Calculated properties

According to MACE-MPA-0+D3(BJ) (machine-learned potential), RbCuH2O2 [C2] (remark: without LO-TO splitting) has a highest Γ-point phonon frequency of 3542 cm^-1. At the r2SCAN meta-GGA level, HgZnSSe [P3m1] shows a lowest optical phonon frequency at Γ (imaginary shown as negative) of 34.55 cm^-1. Measurements on K0.5Bi0.5TiO3 (alloy, tetragonal, P4mm) find a density of 5.77 g/cm³ (ceramic, 298 K, X-ray density, powder XRD Rietveld). At the DFT (PBEsol) level, KBiTi2O6 [P4/mmm] shows a length of lattice vector a of 3.895 Å, a lattice constant c of 7.754 Å, a ρ of 6.208 g/cm3, an average nearest-neighbor distance of 2.091 Å, a min. K–1NN distance of 2.754 Å and a longest center-to-vertex distance in the K coordination polyhedron of 2.868 Å. According to DFT (PBEsol), zirconium germanate [I-4m2] has a m_e* of 0.60 mₑ. In experiments on unstrained BaTiO3 (tetragonal, P4mm), the smallest direct gap is 3.05 eV (single crystal, 298 K, from k^2 extrapolation, optical absorption edge). According to DFT (PBE), barium titanate [C2221] ((001) in-plane biaxial strain of +2.4%) has a computed minimum direct band gap of 2.083 eV. According to revPBE, ZrWTe8 [P422] (remark: doubtful: it includes the strain energy of another functional's geometry) has a formation enthalpy of -0.2 eV per atom. At the DFT (PBEsol) level, TiNbGe2 [Cmmm] shows a density of states N(E) averaged over approximately E_F ± 0.2 eV of 0.533 states/eV per atom. According to SevenNet-0+D3(BJ) (machine-learned potential), MgZnAs2O7 [C2] (ordered, space group C2, 33% unlike pairs) has a Debye temperature (elastic) of 448.6 K. According to WC, Pt4SiGe3 [Pm] has a density of states N(E) averaged over approximately E_F ± 0.2 eV of 0.249 states/eV per atom. According to DFT (PBEsol), TiNbRu2 [Fm-3m] has a ρ of 9.614 g/cm3, an average nearest-neighbor distance of 2.679 Å, a length of lattice vector a of 6.188 Å and a ⟨d_NN⟩ (Nb site, 8-fold coordination) of 2.679 Å. As measured, Fe (Im-3m) has a C12 of 135 GPa (bcc), a C44 of 117 GPa (298 K, ambient conditions) and an ordered moment of 2.2 μB (for Fe, by neutron scattering). According to DFT (PBEsol), bcc iron has a C12 of 176.1 GPa, a C44 of 132.9 GPa and a largest local spin magnetic moment μ_spin of 2.137 μ_B. At the PET-OMAD-S (machine-learned potential) level, AlB2-type magnesium diboride shows a lowest optical phonon frequency at Γ (imaginary shown as negative) of 326.8 cm^-1. At the DFT (PBEsol) level, Ga3AlAs4 [Cm] ((001) in-plane biaxial strain of +0.5%) shows a length of lattice vector a of 13.35 Å, a b-axis lattice constant of 4.027 Å, a lattice constant c of 6.914 Å, a ρ of 4.867 g/cm3, an average nearest-neighbor distance of 2.455 Å and a min. Ga–1NN distance of 2.452 Å. At the DFT (PBEsol) level, NaSn3 [Pm-3m] (+2.4% [001] uniaxial strain) shows a lowest optical phonon frequency at Γ (imaginary shown as negative) of 27.41 cm^-1. According to DFT (PBEsol), CdPtH6 [R-3] has a ρ of 7.281 g/cm3, an average nearest-neighbor distance of 1.690 Å, a length of lattice vector a of 4.548 Å, a lattice constant c of 11.98 Å and a mean distance between the H site and its first-shell neighbors of 1.641 Å. According to DFT (PBE), MgCd3Zn4O8 [P3m1] has a length of lattice vector a of 3.397 Å, a lattice constant c of 22.43 Å, a ρ of 5.562 g/cm3, an average nearest-neighbor distance of 2.030 Å, a min. Cd–1NN distance of 2.180 Å and a longest center-to-vertex distance in the Cd coordination polyhedron of 2.240 Å. At the DFT (PBE) level, CdHgSTe [R3m] ((0001) plane strained biaxially by +3%, remaining dimensions unchanged) shows a lowest optical phonon frequency at Γ (imaginary shown as negative) of 18.54 cm^-1. At the r2SCAN meta-GGA level, Cu2ZnHfSe4 [I-42m] (at 4 gigapascals) shows an atomic volume of 22 Å³/atom. At the WC level, Ni3Sn2Bi2 [C2/m] ((001) in-plane biaxial strain of +1.5%) shows a density of states N(E) averaged over approximately E_F ± 0.2 eV of 0.497 states/eV per atom, an elastic strain energy of 3.631 meV/atom and an average in-plane stress (tensile positive) of 1.941 GPa. According to r2SCAN meta-GGA, Ag2Cr3NbO8 [R-3m] has a largest local spin magnetic moment μ_spin of 2.940 μ_B. At the DFT-LDA level, CsBa2PI2 [P-6m2] shows a directionally averaged hole effective mass (harmonic mean) of 2.325 mₑ. According to DFT (PBEsol), WPtPd [Imm2] has a length of lattice vector a of 2.756 Å, a b-axis lattice constant of 3.921 Å, a lattice constant c of 8.203 Å, a ρ of 18.18 g/cm3, an average nearest-neighbor distance of 2.709 Å and a min. W–1NN distance of 2.742 Å. At the DFT (PBE) level, TaSi5C5Sn [P3] shows a formation enthalpy of 0.4 eV per atom. According to DFT (PBEsol), Mg2SSe [P3m1] has a formation enthalpy of -1.3 eV per atom. According to PET-OMAD-S (machine-learned potential), GaB3N2Sb2 [P3m1] has a C11 of -4466 GPa, a C12 of 4773 GPa, a C13 of 57.39 GPa, a C33 of 353.6 GPa and a C44 of 5.49 GPa. According to DFT-LDA, L11 PtCu ((0001) in-plane biaxial strain of +1%) has an atomic volume of 13 Å³/atom. At the PBE+D4 level, KCdLuH6 [P3m1] (using the KMgLuH6 cell parameters) shows a computed minimum direct band gap of 1.444 eV. According to DFT (PBE), Pb6SSe2Te3 [C2] ((100) in-plane biaxial strain of +2.4%) has a directionally averaged hole effective mass (harmonic mean) of 0.175 mₑ, an elastic strain energy of 4.799 meV/atom and an average in-plane stress (tensile positive) of 0.976 GPa. When Ge (Fd-3m) is measured, the shear modulus is 54.6 GPa. When Ge (diamond, Fd-3m) is measured, the Young's modulus is 136 GPa (isotropic polycrystal average). According to WC, simple cubic germanium has a density of states N(E) averaged over approximately E_F ± 0.2 eV of 0.485 states/eV per atom, a ⟨v_F⟩ of 14.12 10⁵ m/s, a polycrystalline shear modulus in the Voigt-Reuss-Hill approximation of 22.80 GPa, an isotropic Young's modulus in the Voigt–Reuss–Hill (VRH) scheme of 61.95 GPa, a C11 of 159.0 GPa and a C12 of 29.76 GPa. At the DFT (PBE) level, La2CoIn5Ga5 [I-4m2] ((100) in-plane biaxial strain of +0.5%) shows an atomic volume of 24 Å³/atom. At the SevenNet-l3i5 (machine-learned potential) level, NiZnSn2 [P-3m1] ((0001) in-plane biaxial strain of -3%) shows a lowest optical phonon frequency at Γ (imaginary shown as negative) of 108.2 cm^-1. At the SevenNet-l3i5 (machine-learned potential) level, HfSnSi2O8 [I-4m2] shows a polycrystalline shear modulus in the Voigt-Reuss-Hill approximation of 90.67 GPa, an isotropic Young's modulus in the Voigt–Reuss–Hill (VRH) scheme of 236.5 GPa, a C11 of 367.2 GPa, a C12 of 60.03 GPa, a C13 of 140.4 GPa and a C33 of 418.5 GPa.